DFT results

With LDA, we obtain for a Sc₂YTe₄(0 0 1) slab [C2/m] (12.8 Å film) (remark: doubtful: it includes the strain energy of another functional's geometry) a surface energy of 0.96 J/m².
With HSE06+D3(BJ), we obtain for P substituting for O (site 1 of 2) in MoO2 [R3m] (1 in 24) (remark: doubtful: it includes the strain energy of another functional's geometry) a substitution energy of 3.98 eV.
Calculations on Sn₃AlCu₄La₂ [C222] with OFR2 yield a density of states within about 0.4 eV of the Fermi level of 0.397 states/eV per atom.
Calculations on substitutional Sb on the Mg site in wurtzite-derived Mg₂PN₃ (25% Sb) with WC (remark: doubtful: the moment doesn't fit the electron count, so bands are partly filled on this k-mesh) yield a calculated widest gap near the Fermi level of 0.466 eV and a calculated gap between filled and empty levels of 0.000 eV. When undoped Mg2PN3 (Cmc21) is measured, the band gap is 5.3 eV (powder, N K-edge X-ray emission and absorption spectroscopy).
Calculations on a PdZr₂H₂(1 0 0) slab [I4/mmm] (7.9 Å film) with PBEsol yield a work function of 3.96 eV.
With MS-B86bl, we obtain for a neutral N interstitial defect in Ba₃Ge₂Te₆ [I4/mmm] (33-atom cell) (remark: doubtful: the average over energy may be far from the value at the Fermi level itself, and can even change the other way) a density of states within about 0.4 eV of the Fermi level of 0.291 states/eV per atom.
Calculations on substitutional Zr in face-centered cubic Pd (1 in 27) with HSE06 yield a substitution energy of -5.24 eV.
With vdW-DF3-opt1, we obtain for an Ag₃Pt(1 0 0) slab [I4/mmm] (4.0 Å film) a calculated band gap of 0.00 eV.
With r²SCAN, we obtain for a neutral Ti vacancy (14-fold site) in Ti6V7 [R-3m] (52-atom cell, V-rich) a formation energy of 2.21 eV.
With r²SCAN, we obtain for Ag₄HfSc₅ [P4/mmm] a volume of 20.6 Å³ per atom.
Calculations on substitutional Pt on the Au site in GaAu₂Sr [P6₃/mmc] (1 in 16) with PBEsol yield a density of states within about 0.4 eV of the Fermi level of 0.452 states/eV per atom.
Calculations on a NiRh₂Ge(1 1 0) slab [Fm3̄m] (8.3 Å film) with SOGGA (remark: doubtful: it includes the strain energy of another functional's geometry) yield a surface energy of 2.01 J/m².
With HSE06, we obtain for a CuCd₂P₂O₈(0 0 1) slab [P1̄] (13.0 Å film) a calculated band gap of 3.94 eV.
Calculations on the (001) surface of ScSeS [C2/m] (10.1 Å film) with PBEsol yield a calculated band gap of 0.92 eV.
With r²SCAN, we obtain for Zn substituting for Cd in YbCdGe [P31m] (1 in 9) (remark: doubtful: two programs disagree under PBEsol) a density of states within about 0.4 eV of the Fermi level of 3.076 states/eV per atom.
With HISS, we obtain for an AlCo₄W(101̄0) slab [P3̄m1] (4.0 Å film) a work function of 4.49 eV.